| compound | symmetry | method | remark | result | measured |
|---|---|---|---|---|---|
| delafossite LaCuO2 | - | r2SCAN+D3 | - | a-axis length 3.839 Å; lattice constant c 16.853 Å | a = 3.833, c = 17.092 Å (delafossite) |
| Heusler Co2FeGe | Fm-3m, #225 | r2SCANh | - | average volume per atom 11.6 Å3/atom | - |
| orthorhombic WTe2 | - | rVV10 | the same as without the splitting, since it is a metal in rVV10 | top Γ-point phonon frequency ν_max with the long-range dipole-dipole (LO-TO) correction 222 cm⁻¹ | - |
| ZrIr | Pm-3m | revTPSS | - | magnetic moment 0.00 μB/atom | - |
| GaCl3 | C2/m | PET-OMATPES (a learned potential that was trained on r2SCAN), at its own relaxed structure and not DFT's | - | average volume per atom 30.9 Å3/atom | volume 29.31 Å³/atom (diffraction) |
| cubic CeO2 | - | vdW-DF-cx | without LO-TO splitting | top zone-centre optical mode 434 cm⁻¹ | highest zone-centre phonon 465 cm⁻¹ (fluorite) |
| berthierite (FeSb2S4) | Pnma, #62 | RPBE | in its own antiferromagnetic order | magnetic moment 0.00 μB/atom | - |
| L12 Pd3Sn | - | BEEF-vdW, with its ensemble's spread | - | E_f -0.49 eV per atom | - |